Calculated properties

B2CN2 in R3m by r2SCAN+rVV10 → total magnetic moment per atom 0.00 Bohr magnetons per atom
W2Ni2BeSi in Cmcm by r²SCAN → V/N 11.6 Å3/atom
AgNO3 in Ama2 by r²SCAN → V/N 13.2 Å3/atom [experiment: AgNO3 (Pbca): volume 12.97 Å³/atom (diffraction)]
NiTi2O5 in Cmc2_1 by r2SCAN+U → V/N 11.3 Å3/atom
NiTc2O5 in Cc by r2SCAN+U → largest local moment 1.64 μB, μ0M 0.27 T
TlMoCl4 in C2/m by r2SCAN+rVV10 → total magnetic moment per atom 0.00 Bohr magnetons per atom
K2Ag4Se3 in C2/m by HSE → computed direct gap Eg^dir 0.75 eV, ρ 5.36 g cm⁻³, formation energy ΔEcp relative to the most competing phases -9 meV per atom
scheelite-type ZrSiO4 by HSE → formation enthalpy -3.21 eV/atom [experiment: ZrSiO4 (zircon, I41/amd): formation enthalpy -2023.8 kJ/mol, or -3.4959 eV/atom (298 K)]
CoMnFeO4 in P4122 by r2SCAN+U → ρ 5.22 g cm⁻³, formation energy ΔEcp relative to the most competing phases 20 meV per atom
murdochite-type Ni6MnO8 in Fm-3m by r2SCAN+U → compression modulus 185 GPa
MgZrF6 in Cmcm by r²SCAN → hole effective mass in the heaviest direction 16.48 m_e, DOS effective mass md* for holes 10.40 m_e, splitting between the top two valence bands at the VBM 0.09 eV, minimum energy spacing between the highest and second-highest valence bands near the band edge 0.00 eV, absolute VBM offset between spin channels 0.00 eV
cristobalite-type BPO4 in I-4 by r²SCAN → total magnetic moment per atom 0.00 Bohr magnetons per atom
CoCrF6 in P21/c by r2SCAN+U → largest local moment 3.10 μB, μ0M 0.00 T, energy change from FM to the most stable non-FM ordering -69 meV per magnetic atom
BiMg2VO6 in Cmcm by r²SCAN → total magnetic moment per atom 0.00 Bohr magnetons per atom
NaNbV2O8 in C2/m by r2SCAN+rVV10 → ρ 3.45 g cm⁻³, formation energy ΔEcp relative to the most competing phases 23 meV per atom, cohesive energy of the solid 6.01 eV/atom
Mn3NbO6 in P1 by r²SCAN → computed direct gap Eg^dir 1.09 eV